## Mn2CoSn in F-43m, #216
OFR2 results
net spin moment: 1.90 μB per atom
expt.: saturation moment per atom 0.745 μB (polycrystal, 5 K, SQUID)

## Fe8GaN4 in I4/m, #87
GGA-PBEsol results
mean atomic volume: 9.3 A^3/atom